Simulation summary

crystal	symmetry	case	method	remark	result	observed
CdSe2Zn	P3m1, no. 156	-1% strain applied along the [1-100] axis	GLLB-SC	-	theoretical energy gap 1.57 eV	unstrained CdSe2Zn (alloy, F-43m): band gap 2.1 eV (experimental value quoted from Adachi's 2009 compilation)
AlGaN3Sc	I4mm, no. 107	(001) plane strained biaxially by -3%	MS2	-	theoretical smallest direct gap 1.145 eV	-
AuInSe2	I4/mcm, no. 140	with the lattice vectors of TlInSe2	LDA (VWN)	doubtful	DOS within ~0.2 eV of E_F 0.270 states/eV per atom	-
K2NbO6Ta	R3m, no. 160	ε_biax = -4.5% in the (11-20) plane, all other strains zero	r²SCAN	-	theoretical energy gap 2.44 eV	unstrained KTa0.5Nb0.5O3 (alloy): band gap 3.6 eV